{"compound": "Cd2 Hg1 S1 Se2 Te1 Zn1", "space_group": "Pm", "method": "BEEF-vdW", "E_form [eV atom⁻¹]": -0.46}
{"compound": "H6 Lu1 Na1 Ru1", "space_group": "F-43m", "system": "applied [110]–[001] shear of +6.75%", "method": "HSE06+BSE", "remark": "doubtful", "ground-state direct-exciton binding energy [eV]": 0.521, "real part of the complex refractive index at 589 nm with excitonic effects": 2.476}
{"compound": "Li2ZnSiS4", "space_group": "I-42m", "method": "r²SCAN", "volume [A^3/atom]": 19.1}
{"compound": "In3 La1 N6 Sc2", "space_group": "P3m1", "method": "r²SCAN", "theoretical density [g/cm³]": 6.960, "average nearest-neighbor distance [angstrom]": 2.325, "lattice constant a [angstrom]": 3.344, "c lattice constant [angstrom]": 16.20, "average of the 6 shortest interatomic distances from the La site [angstrom]": 2.512}
{"compound": "Ga1 Ge1 Na1 S2 Se2", "space_group": "C2", "method": "SCAN", "m_h* (harmonic average over directions) [m0]": 0.755, "formation energy referenced to the I-4 phases of NaGaGeS4 and NaGaGeSe4 [meV/atom]": -2.67}
{"compound": "Cd2 P4 Si1 Sn1", "space_group": "I-4", "system": "biaxial ε_∥ = -1.2%, (110) plane", "method": "r²SCAN", "static dielectric constant κ": 12.7}
{"compound": "MgZrNi4", "space_group": "F-43m", "method": "PET-OMat-S (machine-learned potential)", "volume [A^3/atom]": 13.4}
{"compound": "Si2 Ta1 Zr1", "space_group": "P21/m", "method": "r²SCAN+SOC", "volume [A^3/atom]": 16.3}
{"compound": "Ba1 O2", "space_group": "Pa-3", "method": "DD-r²SCANH", "calculated bandgap energy [eV]": 5.71}
{"compound": "Cd1 Mg2 Se5 Zn2", "space_group": "I-4m2", "method": "PET-OMAD-S (machine-learned potential)", "polycrystalline shear modulus in the Voigt-Reuss-Hill approximation [GPa]": 18.20, "VRH Young's modulus [GPa]": 49.03, "stiffness matrix element C11 [GPa]": 83.66, "stiffness matrix element C12 [GPa]": 29.36, "stiffness matrix element C13 [GPa]": 45.93, "stiffness matrix element C33 [GPa]": 70.23}
{"compound": "Cd1 Se2 Zn1", "space_group": "P3m1", "system": "(1+1) SL", "method": "r²SCAN", "average κ_L at 300 K [W/(m K)]": 5.964, "κ_L perpendicular to c at 300 K [W/(m K)]": 5.962, "lattice thermal conductivity (κ_xx + κ_yy + κ_zz)/3 at 300 K with one isotope per element [W/(m K)]": 6.109}
{"compound": "Ba2 Cr1 Nb1 O5 S1", "space_group": "I4mm", "method": "r²SCAN", "remark": "not the ground state", "largest single-site spin moment (m_max) [μB]": 2.603}
{"compound": "Co1 Dy1 Si3", "space_group": "I4mm", "system": "keeping the DyIrSi3 lattice", "method": "PBEsol+SOC", "total magnetic moment per atom [Bohr magnetons per atom]": 0.91}
{"compound": "Nb2Si", "space_group": "I4/mcm", "method": "optB86b-vdW", "density of states within about 0.2 eV of the Fermi energy [states/eV per atom]": 0.700}
{"compound": "Mn3 Pt2", "space_group": "P4/mmm", "system": "-2% uniaxial strain parallel to [100]", "method": "PBEsol", "remark": "not the ground state; doubtful", "density of states within about 0.2 eV of the Fermi energy [states/eV per atom]": 0.912, "spin polarization around the Fermi energy [%]": 15.27, "largest single-site spin moment (m_max) [μB]": 3.676, "strain energy [meV/atom]": 3.465, "σ_uniaxial (tensile > 0) [GPa]": -2.932}
{"compound": "TaMoZn4", "space_group": "F-43m", "method": "PBEsol", "bulk elastic modulus [GPa]": 181}
{"compound": "ZrGeO4", "space_group": "Cmmm", "system": "+1.5% biaxial strain in the (001) plane", "method": "PBEsol", "volume [A^3/atom]": 11.3, "expt.": "unstrained ZrGeO4 (I41/a): volume = 10.41 Å³/atom (diffraction)"}
{"compound": "Rh9 Sb2 Ti1", "space_group": "P-3m1", "method": "PET-OMAD-S (machine-learned potential)", "remark": "without LO-TO splitting", "ω_max(Γ) [cm-1]": 232}
{"compound": "Co1 Ni3 Sc6 Zn2", "space_group": "I4mm", "method": "HSE06", "density of states within about 0.4 eV of the Fermi energy [states/eV per atom]": 0.488}
{"compound": "GeSe2", "space_group": "I-42d", "method": "DD-r²SCANH", "calculated lowest direct band-gap energy E_dir [eV]": 3.093, "expt.": "GeSe2 (P21/c): band gap = 2.5 eV (crystalline)"}
{"compound": "Si5 Sn1", "space_group": "Cmc21", "method": "HSEsol", "calculated bandgap energy [eV]": 0.75}
{"compound": "V3Se2", "space_group": "I4/mmm", "system": "on the lattice of Nb3Se2", "method": "HSE06", "density of states within about 0.2 eV of the Fermi energy [states/eV per atom]": 0.604}
{"compound": "ScTiCu4ZnAl", "space_group": "P4/mmm", "method": "rMS-RPBEl", "E_form [eV atom⁻¹]": -0.32}
{"compound": "C1 Ge1", "space_group": "R3m", "method": "r²SCAN", "volume [A^3/atom]": 11.9}
{"compound": "Ge1 O8 Si2 Sn1", "space_group": "P2/m", "method": "r²SCAN", "volume [A^3/atom]": 9.2}
{"compound": "Au1 Br2 Cs2 I1 Rb2", "space_group": "Cmmm", "method": "HSE06", "calculated bandgap energy [eV]": 4.01}
{"compound": "C1 Cr1 N2 Nb2", "space_group": "Immm", "system": "biaxial ε_∥ = +3%, (010) plane", "method": "PBEsol", "volume [A^3/atom]": 10.5}
{"compound": "Ag1 As1 Sr2", "space_group": "R-3m", "method": "mBJ", "conduction-band effective mass [m0]": 0.30}
{"compound": "ZrTi2AlB", "space_group": "P4/mmm", "method": "HSEsol", "calculated bandgap energy [eV]": 0.00}
{"compound": "As2 In5 P3", "space_group": "I-4m2", "method": "PBEsol", "remark": "without LO-TO splitting", "ω_max(Γ) [cm-1]": 318}
{"compound": "Br1 Cl1 Hf1 Se2", "space_group": "P1", "method": "PET-OMAD-S+D3(BJ) (machine-learned potential)", "E_form [eV atom⁻¹]": -1.29}
{"compound": "C2 Ge2 Pb3 Sn1", "space_group": "Pmm2", "system": "biaxial ε_∥ = -1.6%, (001) plane", "method": "HSE06", "calculated bandgap energy [eV]": 0.00}